compound	space group	method	remark	bulk modulus [GPa]	experiment
B2 AlNi	-	r2SCAN	-	177	bulk modulus = 158 GPa
HT-LiCoO2	-	PBEsol	-	161	bulk modulus = 141 GPa (layered rhombohedral (O3), powder, 300 K, high-pressure synchrotron XRD)
Ag<sub>3</sub>BrI<sub>2</sub>	#164	MACE-MPA-0 (machine-learned potential)	-	36	-
SnGeTe<sub>2</sub>	#6	PET-OMat-S (machine-learned potential)	-	31	-
ZrTaN<sub>2</sub>	#187	PBE	-	287	-
Ti4PtSi3	Pm	SevenNet-l3i5 (machine-learned potential)	-	151	-
Al<sub>6</sub>NAs<sub>5</sub>	#156	GFN1-xTB (tight binding)	doubtful: the cell is unstable against strain in DFT	70	-
Mg<sub>10</sub>TlIn	#5	PET-MAD-S 1.6 (machine-learned potential)	-	40	-